When trigonal CF2Y2 [P-3m1] is calculated with r2SCAN meta-GGA, the volume per atom is 14.7 A^3/atom.

We ran r2SCAN meta-GGA on tetragonal Al2N4SiZn [I-42m] and found that its volume per atom is 10.3 A^3/atom.

When hexagonal InScSe2 [P63/mmc] ((0001)-plane biaxial strain: +2%) is calculated with r2SCAN-L, the volume per atom is 26.2 A^3/atom.

When tetragonal Ba5In [P4/mmm] is calculated with r2SCAN meta-GGA, the volume per atom is 57.3 A^3/atom.

When monoclinic Cu2MgSn2 [C2/m] is calculated with rVV10, the volume per atom is 21.3 A^3/atom.

We ran r2SCAN meta-GGA on NiAs-type SeTi ((11-20)-plane biaxial strain: +2%) and found that its volume per atom is 17.5 A^3/atom. Measurements on unstrained SeTi (P63/mmc) find a volume of 17.06 Å³/atom (diffraction).

We ran PBEsol+D3(BJ) on tetragonal Ag2HgS4Sn [I-42m] and found that its volume per atom is 23.3 A^3/atom.

When orthorhombic O4Pd3 [Cmmm] is calculated with r2SCAN+rVV10, the volume per atom is 12.3 A^3/atom.

We ran SCAN on chalcopyrite AgGaTe2 and found that its volume per atom is 30.2 A^3/atom. Experiment gives it a volume of 29.51 Å³/atom (diffraction).

When tetragonal Nb4Si4TaTi [P4/m] ((001)-plane biaxial strain: +1%) is calculated with HSE06 hybrid DFT, the volume per atom is 15.7 A^3/atom.

We ran vdW-DF2 on hexagonal C4HfSiTi6 [P-6m2] and found that its volume per atom is 13.5 A^3/atom.

We ran GAM on SbAlB2P4 [Pm] and found that its volume per atom is 16.2 A^3/atom.